DFT results

r²SCAN gives orthorhombic PbNa2GeO4 (space group No. 23) a volume of 13.9 A^3/atom.
DSH gives orthorhombic ordered SrSe0.25Te0.75 (space group No. 65) (+2.4% strain applied along the [100] axis) a calculated band gap of 2.88 eV.
MACE-MPA-0 (machine-learned potential) predicts that trigonal Ba3ScBi2O9 (space group No. 164) has a bulk modulus K of 114 GPa.
PET-OMat-S (machine-learned potential) gives rhombohedral ordered BaIn0.5Al0.5 (space group No. 160) an E_f of -0.25 eV per atom.
LDA gives α-KrF2 (space group I4/mmm) (at 1 GPa) a lowest optical-branch frequency at the BZ center (negative for an imaginary mode) of 168.7 cm^-1.
PBEsol predicts that monoclinic ordered CuGa0.5Al0.5TeSe (space group No. 5) has a reciprocal of the direction-averaged inverse hole effective mass of 0.169 m_0.
HSE06 predicts that tetragonal Nb2Ti2BiSb (space group No. 107) has a lowest optical-branch frequency at the BZ center (negative for an imaginary mode) of 84.12 cm^-1.
r²SCAN gives tetragonal Ti2MnIr2PdIn2 (space group No. 115) (using the Ti2MnIr2PdAl2 cell parameters) an average nearest-neighbor distance of 2.599 Å and an avg. NN distance at the In site (14 neighbors) of 2.798 Å.
MACE-MPA-0 (machine-learned potential) predicts that rhombohedral Nb4Mo2Co7 (space group No. 160) ((0001) in-plane biaxial strain of +1.2%) has an E_strain of 3.987 meV atom⁻¹ and an average in-plane normal stress (+ tensile, − compressive) of 3.863 GPa.
r2SCAN+D3(BJ)-ATM gives monoclinic C4H10N4S2 (space group No. 14) a reciprocal of the direction-averaged inverse hole effective mass of 2.338 m_0.
PBEsol+D3 predicts that Cu2O (space group Pn-3m) has a calculated direct band gap of 0.465 eV. As measured, it has a band gap of 2.1 eV (298 K).
AK13 gives orthorhombic AlS (aluminum monosulfide) (space group No. 63) (using the GaS cell parameters) a calculated band gap of 2.43 eV.
MACE-MPA-0 (machine-learned potential) predicts that tetragonal Cu6TaVTe8 (space group No. 115) has a lowest optical-branch frequency at the BZ center (negative for an imaginary mode) of 42.06 cm^-1.
PBEsol gives tetragonal CdZrN2 (space group No. 141) an E_f of -0.79 eV per atom.
r²SCAN gives orthorhombic ordered Sn0.75Ge0.25O2 (space group No. 47) ((010) in-plane biaxial strain of +0.5%) a reciprocal of the direction-averaged inverse hole effective mass of 1.601 m_0, an E_strain of 0.791 meV atom⁻¹ and an average in-plane normal stress (+ tensile, − compressive) of 2.654 GPa.
PBE0 gives Cu2InGaS4 (space group I-42m) a calculated direct band gap of 2.112 eV and a median of the energy distribution of optical transitions of 7.154 eV.
HSE06 gives tetragonal Sr3AsClBr2 (space group No. 123) ((001) in-plane biaxial strain of +0.5%) a strain along the (001) plane normal of -0.126 %.
PBEsol predicts that monoclinic LaIn2BiTe4 (space group No. 10) has a ν_H of 0.268, a longitudinal sound velocity v_l (polycrystalline) of 2.880 km s⁻¹, a S-wave velocity of the polycrystalline material of 1.621 km s⁻¹ and a θ_D from the mean sound velocity of 166.3 K.
GFN1-xTB (tight binding) predicts that monoclinic B5P3As2 (space group No. 5) has a θ_D from the mean sound velocity of 817.4 K.
v2-sregTM predicts that TaCoNiGa (space group F-43m) (on the lattice of TaCoNiAl) has a total magnetic moment per atom of 0.31 μB per atom.
r2SCAN+D3(BJ) predicts that monoclinic ordered Ge0.5Sn0.5SSe (space group No. 8) (using the TiSnS2Se2 cell parameters) has a calculated direct band gap of 0.834 eV.
LDA predicts that tetragonal CeIrCoSi2 (space group No. 119) has an E_f of -0.90 eV per atom.
HSE03 gives tetragonal TmMn2Ge2 (space group No. 139) (+3% (110) biaxial strain, out-of-plane dimension fixed) a calculated band gap of 0.00 eV.
HSE06 predicts that InGa3P4 (space group P3m1) has a calculated band gap of 1.74 eV.
MVS gives orthorhombic Pd3Cu3Au2 (space group No. 65) (+2% (001) biaxial strain, out-of-plane dimension fixed) a density of states N(E) averaged over approximately E_F ± 0.2 eV of 0.375 states/eV per atom.
mBEEF predicts that B2 rhodium aluminide ((001) in-plane biaxial strain of -1.5%) has a density of states N(E) averaged over approximately E_F ± 0.2 eV of 0.293 states/eV per atom, an avg. Fermi velocity v_F of 5.263 10⁵ m/s, an E_strain of 7.230 meV atom⁻¹ and an average in-plane normal stress (+ tensile, − compressive) of -5.385 GPa.
PBEsol gives stannite-type CuMn2InSe4 (space group I-42m) a reciprocal of the direction-averaged inverse hole effective mass of 2.701 m_0 and a highest spin moment of any atom of 4.001 μ_B.
CAM-B3LYP gives Ba2BiTaO6 (space group C2/m) (+3% biaxial strain in the (010) plane, other dimensions held) a calculated direct band gap of 6.547 eV. Measurements on Ba2BiTaO6 (R-3) find a band gap of 3.2 eV (film, 40 nm, optical absorption).
rev-vdW-DF2 gives trigonal In5SbTe9 (space group No. 157) a volume of 31.8 A^3/atom.
PBEsol+SOC predicts that PtCo5Al6 (space group Cmmm) has a density of states N(E) averaged over approximately E_F ± 0.4 eV of 0.510 states/eV per atom, a highest spin moment of any atom of 0.321 μ_B and a max. abs. orbital moment on a single atom of 0.012 μ_B.
MACE-MPA-0 (machine-learned potential) gives cubic Rb3CrTe4 (space group No. 217) ((001) in-plane biaxial strain of -1.5%) an E_strain of 1.484 meV atom⁻¹ and an average in-plane normal stress (+ tensile, − compressive) of -0.363 GPa.
PBEsol gives monoclinic LaPtSn2 (space group No. 11) a density of states N(E) averaged over approximately E_F ± 0.2 eV of 0.372 states/eV per atom.